How well do first-principles methods describe Cs4U2V2O13 (Pmmn)?

Volume
- calculated, r2SCAN: 19.76 Å³/atom
- lab: 19.35 Å³/atom (diffraction)